Calculated properties

In the lab, BaSO4 (Pnma) shows a highest zone-centre phonon of 1167 cm⁻¹ (Raman). At the HSE06 level, BaSO4 (barium sulfate) (space group #180) shows a HSE06 frequency of the strongest IR mode of 1114 1/cm, an IR intensity of the strongest mode (HSE06) of 1348 km/mol per formula unit, a total IR intensity per unit volume (HSE06) of 29.34 km/mol per Å³, a relative contribution of the most intense peak to the total infrared intensity at the HSE06 level of 39 % and a highest Γ-point phonon frequency without LO–TO splitting (HSE06) of 1161 1/cm.